Calculated properties

Formula, Symmetry, Case, Method, Remark, Result, experiment
rhombohedral Bi2Se3, -, -, PBE+D3, -, isotropic shear modulus 23.4 GPa; isotropic Young's modulus 58.1 GPa; isotropic Poisson's ratio 0.241; elastic constant C11 85.7 GPa; elastic constant C12 23.3 GPa; elastic constant C13 23.5 GPa, "Bi2Se3 (R-3m): Young's modulus 70 GPa (360 nm film on c-plane sapphire, nanoindentation)"
AlC3Ta4 MAX phase, -, -, OFR2, -, bulk modulus 250 GPa, "bulk modulus 261 GPa (powder, anvil cell compression)"
B5BaKO9, P21/c, -, RPBE, -, volume 14 Å³/atom, "volume 12.29 Å³/atom (296 K, diffraction)"
Bi12GeO20, I23, based on the r2SCAN crystal structure, B3LYP, -, computed least direct gap 4.41 eV, -
O13V6, C2/m, -, GGA-PBE, -, lattice constant a 11.926 Å; lattice constant b 3.683 Å; lattice constant c 10.250 Å; cell angle β 100.71 degrees, "a = 11.922, b = 3.68, c = 10.138 Å (on the paper's own axes)"
wurtzite ZnS, P63mc, -, HSEsol, -, volume 19 Å³/atom, volume 19.81 Å³/atom (diffraction)
LaCuOSe, P4/nmm, -, PBE0, -, formation energy -2.2 eV/atom, -
YFe3, R-3m, -, HSE06+D3, -, net magnetic moment 1.8 μB/atom, saturation moment per atom 1.25 μB
Cl2Cr, Pnnm, -, PBE0, -, computed least direct gap 4.70 eV, -
orthorhombic C2Cr3, -, -, vdW-DF2, -, spin moment of Cr 0.00 μB; spin moment of C 0.00 μB, -
PYb, Fm-3m, -, r²SCAN, -, volume 22 Å³/atom, volume 21.39 Å³/atom (diffraction)
As2Fe2Sr, I4/mmm, -, vdW-DF-cx, in its own antiferromagnetic order, net magnetic moment 0.0 μB/atom, -
Mo3O8Zn2, P63mc, -, HSE, -, computed band gap 3.0 eV, "band gap 1.75 eV (polar hexagonal A2Mo3O8 (kamiokite type), single crystal, optical transmittance)"
C14 Os2Sc, -, -, vdW-DF3-opt2, -, spin moment of Os 0.00 μB, -
Nd2O7Zr2, Fd-3m, -, rev-vdW-DF2, -, lattice constant a 10.707 Å, "a = 10.623 Å (pyrochlore, powder XRD)"
ClO3Rb, R3m, -, BLYP, it relaxed far from the starting structure; the highest polar mode's, TO phonon at Γ 848 cm⁻¹, -
rock-salt SYb, Fm-3m, -, B3LYP, -, isotropic shear modulus 42.2 GPa; isotropic Young's modulus 101 GPa; isotropic Poisson's ratio 0.192; elastic constant C11 126 GPa; elastic constant C12 18.8 GPa; elastic constant C13 18.8 GPa, -
CaSi2B2O8, Pnma, -, r²SCAN+D3, -, electronic permittivity 2.71, -
hexagonal La2O3, P-3m1, -, revPBE, -, computed band gap 3.9 eV, band gap 5.5 eV (optical edge)
B4Mn, P21/c, -, BLYP, -, bulk modulus 242 GPa, "bulk modulus 254 GPa (monoclinic, Peierls-distorted, synchrotron powder X-ray diffraction in diamond anvil cell)"
CY2 electride, R-3m, -, BLYP, -, volume 24 Å³/atom, volume 22.71 Å³/atom (diffraction)
braunite (Mn7O12Si), -, -, r²SCAN+U, -, elastic constant C33 309 GPa; elastic constant C44 71.7 GPa; elastic constant C66 42.0 GPa, -
B8Na2O13, P21/c, -, RPBE, it relaxed far from the starting structure, lattice constant a 8.837 Å; lattice constant b 18.352 Å; lattice constant c 6.771 Å; cell angle β 93.03 degrees, -
SrBi2O6, P-31m, -, GGA-PBE, -, volume 17 Å³/atom, volume 15.77 Å³/atom (diffraction)